With LDA, we obtain for tetrataenite (NiFe) (optimized from a Cmmm geometry) a magnetic moment per atom of 1.60 μB/atom. In the lab, NiFe (alloy, Fm-3m) shows a saturation moment per atom of 1.64 μB (magnetic induction).
With r²SCAN, we obtain for Co2InSn (P4mm) (under 4 GPa pressure) a mean density of states in a window of roughly ±0.2 eV centred on E_F of 0.546 states/eV per atom, a ⟨v_F⟩ of 3.115 10⁵ m/s, a spin polarisation of the electronic states near the Fermi level of -66.06 % and a maximum local spin moment of 1.378 μB.